Computed values

Crystal	Space group	System	Theory	Result	experiment
Cu2HgSnSSe3	Cm, No. 8	-1.5% [001] uniaxial strain, lateral dimensions fixed	r²SCAN	strain energy per atom 1.782 meV/atom; uniaxial stress (tension positive) -1.468 GPa	-
3R-WS2	R3m	+3% shear strain between [1-100] and [11-20]	r²SCAN	hole effective mass (harmonic mean over directions) 0.707 m₀	WS2 (single layer, P63/mmc): hole mass = 0.4 m_e (monolayer, film, 110 K, ARPES)